Calculations on monoclinic PbSiSn₂ [Cm] with PET-OMat-S (machine-learned potential) yield a mean atomic volume of 33.7 Å^3/atom.
Calculations on rhombohedral Na₂TaNbO₆ [R3] with DFT (PBE) yield a ρ of 5.188 g cm⁻³, an average nearest-neighbour interatomic distance of 2.010 Å, a lattice constant a of 5.382 Å, a cell length c of 15.92 Å, an average distance between Nb and its 3 nearest neighbours of 1.911 Å and an average distance between Ta and its 3 nearest neighbours of 1.916 Å.
Calculations on AlIn2Ga2P5 [I-4m2] with r²SCAN+rVV10 yield a bulk modulus B0 of 82 GPa.
Calculations on the N(C) defect (site 1 of 6) in trigonal NbSiC₂ [P3m1] (with 16.7% nitrogen) with DFT (PBEsol) (remark: doubtful) yield a D(E) averaged from about 0.4 eV below to about 0.4 eV above EF of 0.268 states/eV per atom.
With r2SCAN meta-GGA, we obtain for a (110)-oriented surface of tetragonal ZrHfN₂ [P4/mmm] (6.8 Å thick) a γ_surf of 1.59 J m-2.
Calculations on CrMn3Te4 [P-3m1] with DFT (PBEsol) (remark: not the ground state) yield a largest local magnetic moment (spin contribution) of 3.384 μB.
With MS2, we obtain for monoclinic Sc₂TiSiO₇ [Cm] (remark: doubtful) a directional harmonic mean hole mass ⟨1/mh*⟩⁻¹ of 4.211 m₀.
With DFT (PBE), we obtain for the Hᵢ⁰ defect in cubic PbGe [F-43m] (in the germanium-rich limit, using a cell of 32 atoms) an E_f of 0.82 eV.
Calculations on a (001)-oriented surface of orthorhombic VS [Pnma] (11.4 Å thick) with DFT (PBEsol) yield a D(E) averaged from about 0.2 eV below to about 0.2 eV above EF of 0.864 states/eV per atom.
Calculations on a (110) film of ZnSe (about 10 Å thick, with S for the outermost Se) with HSE06@PBE yield a computed band gap of 2.83 eV.
Calculations on In4AlP2As3 [Cm] with DFT-LDA (remark: doubtful: the gap is so narrow that the bands may be inverted) yield a directional harmonic mean hole mass ⟨1/mh*⟩⁻¹ of 0.068 m₀.
Calculations on the Te(S)⁰ defect (site 3 of 6) in trigonal TaW₃S₆Te₂ [P3m1] (36-atom host supercell, chemical potentials taken from the elemental phases) with MACE-MPA-0 (machine-learned potential) (remark: doubtful: it includes the strain energy of another functional's geometry) yield an E_f of 1.74 eV.
With DFT (PBEsol), we obtain for the (010) surface of HfZrO4 [P21/m] (5.4 Å film) a γ_surf of 1.71 J m-2.
With DFT (PBE), we obtain for a (110)-oriented surface of InP (12.5 Å thick) a computed band gap of 1.15 eV. Experimentally, bulk InP (zinc blende, F-43m) has a band gap of 1.34 eV (300 K).
Calculations on the Sb(S) defect in trigonal S [P3₁21] (substitution level 1/27) with HSE06@PBE yield a computed energy gap between occupied and unoccupied states of 1.645 eV, a M_tot per cell of 1 μB and a largest local magnetic moment (spin contribution) of 0.290 μB.
Calculations on the Cᵢ⁰ defect in cubic Ge₇C [P-43m] (supercell of 32 atoms) with DFT (PBE) yield a D(E) averaged from about 0.4 eV below to about 0.4 eV above EF of 0.222 states/eV per atom.
Calculations on Sb substituting for S (next to 3 Nb) in NbSnS2Se2 [P3m1] (1 in 8) with PBE+D3(BJ) yield a D(E) averaged from about 0.4 eV below to about 0.4 eV above EF of 0.352 states/eV per atom.
With DFT (PBEsol), we obtain for a film, in (110) orientation, of MnCo₂Si (thickness ~8 Å, Rh replacing the outermost Co atoms) a workfunction of 4.81 eV.
With SevenNet-l3i5+D3(BJ) (machine-learned potential), we obtain for rhombohedral ScAlIn₂O₆ [R3] an isotropic shear modulus μ (Hill approximation) of 74.18 GPa, an aggregate Young's modulus Y (VRH) of 195.3 GPa, a highest Gamma-point phonon wavenumber of the calculated cell of 635.8 cm-1, a formation energy referenced to the R32 phases of ScInO₃ and AlInO₃ of -1.409 meV atom⁻¹, a Hill-averaged Poisson ratio of 0.316 and a polycrystalline P-wave velocity of 6.925 km s⁻¹.
Calculations on rhombohedral BaSrF₄ [R-3m] with DFT-LDA yield a mean atomic volume of 17.0 Å^3/atom.
With DFT (PBE), we obtain for hexagonal SiC [P-6m2] a mean atomic volume of 11.1 Å^3/atom. Measurements on SiC (R3m) find a volume of 10.35 Å³/atom (diffraction).
With DFT-LDA, we obtain for a vanadium-for-Mn substitution in rhombohedral MgMnS₃ [R-3] (substitution level 1/6) a M_tot per cell of 2 μB and a largest local magnetic moment (spin contribution) of 2.494 μB.
Calculations on the Ag(Zn) defect in rhombohedral ZnSnN₂ [R3m] (substitution level 1/7) with DFT (PBEsol) (remark: doubtful: the moment doesn't fit the electron count, so bands are partly filled on this k-mesh) yield a M_tot per cell of 0.629 μB and a largest local magnetic moment (spin contribution) of 0.108 μB.
With HSEsol, we obtain for a (11-20)-oriented surface of rhombohedral ScZnAlO₄ [R3m] (4.9 Å thick) a CBM depth below vacuum of 3.00 eV.